Computed values

LDA gives the (110) surface of half-Heusler LuPtBi (F-43m) (6.9 Å film) an electron work function of 4.13 eV. GGA-PBE gives chalcopyrite CdGeP2 a reciprocal of the direction-averaged inverse hole effective mass of 0.128 mₑ. r2SCAN+D4 gives an ultrathin sheet of monoclinic InSe (1 monolayer) a conduction band minimum below the vacuum level of 3.59 eV. In experiments on InSe (layered, R3m), the electron affinity is 4.45 eV (few layers). PBE+D3(BJ) gives an ultrathin sheet of GaIn2Te4 (#156) (layer count 2) a cleavage energy Ecl of 0.35 J/m². GGA-PBE gives PtTi7Si8 (#6) a DOS near EF (about ±0.4 eV) of 0.579 states/eV per atom. LAK predicts that an ultrathin sheet of C has an electron work function of 4.21 eV. HSE06@PBE predicts that BiNaS2 (#166) has a calculated minimum direct band gap of 2.252 eV. In experiments on BiNaS2 (alloy, Fm-3m), the band gap is 1.4 eV (nanostructure, optical absorption). GGA-PBE gives a δ′-Ti2N(001) slab (8.8 Å slab) a DOS near EF (about ±0.2 eV) of 0.549 states/eV per atom.